| Crystal | Symmetry | Case | measured | Method | Result |
|---|---|---|---|---|---|
| ordered NbGa₁.₅Al₁.₅ | #115 | substitutional tungsten on the niobium site (W_Nb), 1 in 8 | - | r2SCAN | cell length a 3.796 Å; length of lattice vector c 8.556 Å; avg. dopant–NN distance (12 neighbors) 2.795 Å; per-atom volume change ΔV/V0 -0.745 % |
| MgCd2S2Te | Cm | - | - | HSE06 | cell length a 7.385 Å; unit cell dimension b 4.264 Å; length of lattice vector c 10.55 Å; density 4.406 g cm⁻³; ⟨dNN⟩ 2.582 Å; mean interatomic distance between tellurium and its 4 nearest neighbouring atoms 2.764 Å |
| Ca₃Pt₄Zn₇ | #2 | - | - | r2SCAN | cell length a 4.284 Å; unit cell dimension b 8.045 Å; length of lattice vector c 8.303 Å |
| Ge₂Si₉C | #8 | - | - | r2SCAN | cell length a 6.491 Å; unit cell dimension b 11.24 Å; length of lattice vector c 6.491 Å |
| rocksalt SnSe | #225 | substitutional tungsten on the tin site (W_Sn), 1 in 16 | - | r2SCAN | cell length a 5.987 Å; avg. dopant–NN distance (6 neighbors) 2.688 Å; per-atom volume change ΔV/V0 -1.734 % |
| TaFeCo4 | F-43m | Nb substituting for Ta, 1 in 4 | - | r2SCAN | cell length a 6.623 Å; avg. dopant–NN distance (16 neighbors) 2.782 Å; per-atom volume change ΔV/V0 0.125 % |
| Gd₂C₃ | #220 | - | a = 8.322 Å (Pu2C3 type, cubic) | PBEsol | cell length a 8.223 Å |
| CrB-type TaB | - | substitutional chlorine on the boron site (Cl_B), 12.5% Cl | - | r2SCAN | cell length a 3.326 Å; unit cell dimension b 9.041 Å; length of lattice vector c 3.197 Å; avg. dopant–NN distance (2 neighbors) 2.309 Å; per-atom volume change ΔV/V0 6.730 % |
| 4H(b)-TaSe₂ | - | substitutional sodium on the tantalum site (Na_Ta) (site 2 of 2), 6.25% Na | - | r2SCAN+D3(BJ) | cell length a 3.486 Å; length of lattice vector c 25.17 Å; avg. dopant–NN distance (6 neighbors) 2.731 Å; per-atom volume change ΔV/V0 0.872 % |
| GaSe | #225 | - | GaSe (phase not stated): density = 5.03 g/cm³ (298 K) | r2SCAN | cell length a 5.472 Å; density 6.027 g cm⁻³; ⟨dNN⟩ 2.736 Å; mean interatomic distance between gallium and its 6 nearest neighbouring atoms 2.736 Å |
| In₃Ga₄P₆As | #44 | substitutional sulfur on the phosphorus site (S_P) (site 3 of 6), 1 in 12 | - | r2SCAN | cell length a 4.023 Å; unit cell dimension b 4.045 Å; length of lattice vector c 39.61 Å; avg. dopant–NN distance (4 neighbors) 2.461 Å; per-atom volume change ΔV/V0 0.704 % |
| AgHg2InTe4 | I-42m | - | - | r2SCAN | cell length a 6.588 Å; length of lattice vector c 12.86 Å |
| NbGaF6 | P312 | Mo substituting for Nb, 1 in 6 | - | PBEsol | cell length a 5.607 Å; length of lattice vector c 5.439 Å; avg. dopant–NN distance (6 neighbors) 1.890 Å; per-atom volume change ΔV/V0 -0.590 % |
| Al₂NP | #8 | - | - | HSE06 | cell length a 11.41 Å; unit cell dimension b 3.458 Å; length of lattice vector c 6.050 Å; density 2.804 g cm⁻³; ⟨dNN⟩ 2.017 Å; lattice angle β of the conventional cell 101.0 deg |
| BaMg₂P₂O₈ | #148 | substitutional arsenic on the phosphorus site (As_P), 12.5% As | - | HSE06 | cell length a 4.865 Å; length of lattice vector c 23.53 Å; avg. dopant–NN distance (4 neighbors) 1.684 Å; per-atom volume change ΔV/V0 1.033 % |
| SrPd3Si | C2/m | Ag substituting for Pd (12-fold site), 1 in 18 | - | r2SCAN | cell length a 8.512 Å; unit cell dimension b 8.447 Å; length of lattice vector c 5.298 Å; avg. dopant–NN distance (2 neighbors) 2.521 Å; per-atom volume change ΔV/V0 0.674 % |
| NbAu₃ | #123 | substitutional silver on the gold site (Ag_Au) (next to 8 Au and 4 Nb), 1 in 24 | - | r2SCAN | cell length a 2.909 Å; length of lattice vector c 8.262 Å; avg. dopant–NN distance (12 neighbors) 2.912 Å; per-atom volume change ΔV/V0 -0.065 % |
| PtCoO₂ delafossite | - | substitutional lead on the cobalt site (Pb_Co), 1 in 7 | - | r2SCAN | cell length a 2.897 Å; length of lattice vector c 17.96 Å; avg. dopant–NN distance (6 neighbors) 2.147 Å; per-atom volume change ΔV/V0 6.363 % |
| TiBi₄ | #15 | substitutional hafnium on the titanium site (Hf_Ti), 1 in 6 | - | PBEsol | cell length a 9.246 Å; unit cell dimension b 13.43 Å; length of lattice vector c 5.804 Å; avg. dopant–NN distance (10 neighbors) 3.003 Å; per-atom volume change ΔV/V0 0.836 % |
| stannite Cu₂CdSnTe₄ | - | substitutional chromium on the copper site (Cr_Cu), 1 in 8 | - | PBEsol | cell length a 6.225 Å; length of lattice vector c 12.32 Å; avg. dopant–NN distance (4 neighbors) 2.663 Å; per-atom volume change ΔV/V0 1.350 % |
| Ba2Pd3In | R-3m | - | - | r2SCAN | cell length a 6.094 Å; length of lattice vector c 13.27 Å |
| KMnTe2 | I-4m2 | - | - | PBEsol | cell length a 4.265 Å; length of lattice vector c 13.80 Å; density 4.621 g cm⁻³; ⟨dNN⟩ 2.844 Å; shortest nearest-neighbor distance 2.590 Å |
| L21 TiCo₂Ga | - | - | a = 5.85 Å | PBEsol | cell length a 5.753 Å |
| ScTaCr₄ | #216 | substitutional titanium on the scandium site (Ti_Sc), 1 in 4 | - | r2SCAN | cell length a 6.933 Å; avg. dopant–NN distance (16 neighbors) 2.891 Å; per-atom volume change ΔV/V0 -1.136 % |
| Cs₆Li₉S₂Br₁₃ | #8 | close pair | - | HSE06 | cell length a 15.48 Å; unit cell dimension b 13.44 Å; length of lattice vector c 10.03 Å; shortest S–S distance 2.129 Å |
| Ca₂Cu₈Al₁₅Pb | #5 | - | - | r2SCAN | cell length a 10.34 Å; unit cell dimension b 8.783 Å; length of lattice vector c 10.33 Å |
| NbMoS3Se | P1 | - | - | r2SCAN+D3(BJ) | cell length a 3.295 Å; unit cell dimension b 5.704 Å; length of lattice vector c 6.387 Å |
| ZrRh₃Zn₂ | #164 | - | - | r2SCAN | cell length a 4.369 Å; length of lattice vector c 10.65 Å |
| Cd₂HgZnTe₄ | #38 | substitutional bismuth on the tellurium site (Bi_Te) (next to 2 Cd and 2 Hg), 1 in 16 | - | r2SCAN | cell length a 4.496 Å; unit cell dimension b 9.175 Å; length of lattice vector c 13.05 Å; avg. dopant–NN distance (4 neighbors) 2.828 Å; per-atom volume change ΔV/V0 0.208 % |
| Hf₂TiSe₄Te₂ | #12 | - | - | r2SCAN+D3(BJ) | cell length a 14.68 Å; unit cell dimension b 3.751 Å; length of lattice vector c 8.990 Å |
| La₂Cl₅At | #6 | - | - | r2SCAN | cell length a 7.475 Å; unit cell dimension b 4.415 Å; length of lattice vector c 7.891 Å |
| SbAs₃Te₆ | #11 | substitutional lead on the arsenic site (Pb_As) (site 1 of 3), 1 in 12 | - | r2SCAN+D3(BJ) | cell length a 12.31 Å; unit cell dimension b 4.096 Å; length of lattice vector c 13.04 Å; avg. dopant–NN distance (6 neighbors) 3.101 Å; per-atom volume change ΔV/V0 0.414 % |